Na2ZrMo3O12 (C2/c): theory against experiment

Volume
- calculated, r²SCAN: 12.47 Å³/atom
- lab: 12.60 Å³/atom (diffraction)